Calculated properties

When orthorhombic GaAlNSb in P2221 is calculated with DFT (PBEsol), the average volume per atom is 18.3 Å^3/atom. When YInAl2O6 in R3 is calculated with DFT (PBEsol), the average volume per atom is 10.9 Å^3/atom. We ran SevenNet-l3i5 (machine-learned potential) on orthorhombic Ti3VMn4B4 in Amm2 and found that its average volume per atom is 10.0 Å^3/atom. When trigonal GaAlAsP in P3m1 is calculated with WC, the average volume per atom is 21.7 Å^3/atom. We ran DFT (PBE) on tetragonal NaAgLi2S2 in P-4m2 and found that its average volume per atom is 18.9 Å^3/atom. When PbFCl-type SrFCl is calculated with MACE-MPA-0 (machine-learned potential), the average volume per atom is 20.4 Å^3/atom. When it is measured, the volume is 19.74 Å³/atom (diffraction). When BeCdHgSe3 in P3m1 is calculated with r2SCAN meta-GGA, the average volume per atom is 24.9 Å^3/atom. We ran DFT (PBEsol) on monoclinic IrCoSi2 in P21 and found that its average volume per atom is 12.0 Å^3/atom. We ran DFT (PBE) on orthorhombic HgIrO3 in Cmcm and found that its average volume per atom is 13.5 Å^3/atom. When trigonal In3NP2 in P3m1 is calculated with PET-OMat-S (machine-learned potential), the average volume per atom is 22.8 Å^3/atom. We ran r2SCAN meta-GGA on orthorhombic PtGe and found that its average volume per atom is 16.4 Å^3/atom. When PtGe (Pnma) is measured, the volume is 16.08 Å³/atom (diffraction). When Li8Au4Ga2AsP in Pm is calculated with DFT (PBEsol), the average volume per atom is 14.4 Å^3/atom. When orthorhombic Mg2CuZnO4 in Pmmm is calculated with MACE-MPA-0 (machine-learned potential), the average volume per atom is 9.8 Å^3/atom. When Nb2W2Mo in C2/m is calculated with PET-MAD-S 1.6 (machine-learned potential), the average volume per atom is 16.7 Å^3/atom. When cubic LiAg3 in Pm-3m is calculated with PET-OMat-S (machine-learned potential), the average volume per atom is 17.0 Å^3/atom. When chalcopyrite AgAlSe2 in I-42d is calculated with PBE+D3(BJ), the average volume per atom is 24.7 Å^3/atom. As measured, it has a volume of 23.83 Å³/atom (diffraction).